First-principles data

Na3Ge3TaSi2O14 [P321] by DFT-r2SCAN -> formation enthalpy -2.38 eV per atom
trigonal Mg3In28CrN32 [P3m1, No. 156] by DFT-r2SCAN -> formation enthalpy -0.17 eV per atom
hexagonal Mg3Pt [P6_3cm, No. 185] by DFT-r2SCAN -> average volume per atom 18.8 Å^3/atom [lab value: Mg3Pt (P63/mmc): volume = 18.87 Å³/atom (diffraction)]
orthorhombic ordered In0.3Al0.7Sb [C222, No. 21] by HSE06 with spin-orbit coupling -> calculated band gap Eg 1.32 eV